First-principles data

PdS [P4<sub>2</sub>/mmc] by PET-OMAD-S (machine-learned potential) -> cell volume per atom 18 Å3/atom; vs measured: PdS (P42/m): volume 17.07 Å³/atom (diffraction)
Ti2TaRu3 [P4/mmm] by GGA-PBEsol -> G<sub>VRH</sub> 101.2 GPa, Hill Young's modulus E<sub>H</sub> 266.8 GPa, elastic constant C<sub>11</sub> 394.6 GPa, elastic constant C<sub>12</sub> 146.6 GPa, elastic constant C<sub>13</sub> 183.0 GPa, elastic constant C<sub>33</sub> 389.7 GPa
antifluorite Na2Se [Fm-3m] by HSE -> calculated electronic band gap 3.0 eV
phi-AgIn2 [I4/mcm] by MACE-MPA-0 (machine-learned potential) -> cell volume per atom 23 Å3/atom; vs measured: volume 22.17 Å³/atom (diffraction)